Computed values

Task: estimate the WC result for orthorhombic ZrTiGe2 [Pmma].
Answer: formation energy -0.59 eV per atom

Task: estimate the r²SCAN result for tetragonal Pd2AlGa [P4/mmm] (3:3 superlattice).
Answer: formation energy -0.73 eV per atom

Q: What does HSE06 give for trigonal K6OSeS [P3m1] (1:1 superlattice)?
A: The electron effective mass m* is 0.34 m₀.

Q: What does r²SCAN give for trigonal BaCaHg2Ge2 [P-3m1] (1:1 superlattice)?
A: The formation energy is -0.58 eV per atom.

Task: estimate the LDA result for a sheet of InGaSe2 (parallel bilayer, Se-on-Se stacking) (remark: doubtful).
Answer: valence band maximum below the vacuum level 5.71 eV

Task: estimate the r²SCAN result for rock-salt InSe.
Answer: unit-cell parameter a 5.861 Å, density 6.392 g/cm³, ⟨dNN⟩ 2.931 Å and mean bond length at the In site for 6-fold coordination 2.931 Å
As measured, InSe (phase not stated) has a density of 5560 kg/m³.

Q: What does PBEsol give for cubic Mn2CoSn [F-43m] (remark: doubtful)?
A: The net magnetization is 0.75 μ_B/atom.
In experiments on it, the saturation moment per atom is 0.745 μB (polycrystal, 5 K, SQUID).

Task: estimate the rSCAN result for hexagonal Ti3Al [P6_3/mmc].
Answer: theoretical band-gap energy 0.00 eV
Experiment gives Ti3Al (P63/mmc) a band gap of 0 eV (metallic, no gap).

Q: What does r2SCAN+SOC give for trigonal VSeS [P3m1] (3:3 superlattice)?
A: The net magnetization is 0.32 μ_B/atom.

Q: What does OFR2 give for cubic PtGe2 [Fm-3m]?
A: The mean density of states in a window of roughly ±0.4 eV centred on EF is 0.419 states/eV per atom.

Task: estimate the MVS result for orthorhombic NiIrGe2 [Pmc2_1] (1:1 superlattice).
Answer: mean density of states in a window of roughly ±0.4 eV centred on EF 0.277 states/eV per atom

Q: What does SG4 give for tetragonal CaPtSi [P4/nmm]?
A: The volume per atom is 19.9 A^3/atom.

Q: What does r2SCAN+D3(BJ) give for rhombohedral AcHFI [R3m]?
A: The formation energy is -2.47 eV per atom.

Q: What does r²SCAN give for triclinic Ag2AlFeCl6I2 [P1] (2:2 superlattice)?
A: The mean bond length at the Al site for 3-fold coordination is 2.149 Å.

Task: estimate the SevenNet-0 (machine-learned potential) result for B2 PdAl.
Answer: volume per atom 14.6 A^3/atom

Q: What does r2SCAN+D3(BJ) give for monoclinic ZrSnSSe3 [Cm]?
A: The formation energy is -0.99 eV per atom.

Task: estimate the RPA@PBEsol result for TiFe2Ga [P4/mmm] (remark: doubtful: it includes the strain energy of another functional's geometry).
Answer: formation energy -0.27 eV per atom

Q: What does PET-OMat-S (machine-learned potential) give for orthorhombic Sc3PS2 [Immm]?
A: The formation energy is -1.80 eV per atom.

Task: estimate the HSE06+D3 result for a sheet of LaFI2 (two layers, turned 180°, I over La).
Answer: valence band maximum below the vacuum level 7.15 eV

Task: estimate the mTASK result for rhombohedral Bi4Se2S [R-3m].
Answer: mean density of states in a window of roughly ±0.4 eV centred on EF 0.104 states/eV per atom

Q: What does r²SCAN give for orthorhombic InGaAsSb [P222_1]?
A: The reflectance at 589 nm is 35.88 %, the index of refraction at 589 nm is 3.665, the extinction coefficient κ (λ = 589 nm) is 1.049 and the extinction coefficient κ (λ = 193 nm) is 2.386.

Q: What does LDA give for Fe6AlCd [Pm-3] (1 + 1 superlattice)?
A: The net magnetization is 1.59 μ_B/atom.

Q: What does WC give for tetragonal Co2AgAl [P4/mmm]?
A: The mean density of states in a window of roughly ±0.4 eV centred on EF is 1.127 states/eV per atom, the spin polarisation in the vicinity of the Fermi level is -70.41 % and the maximum atom-resolved spin moment is 1.092 μ_B.

Q: What does PBEsol give for tetragonal Ti2TaNbBi2 [P4mm] (1:1 superlattice)?
A: The volume per atom is 19.2 A^3/atom.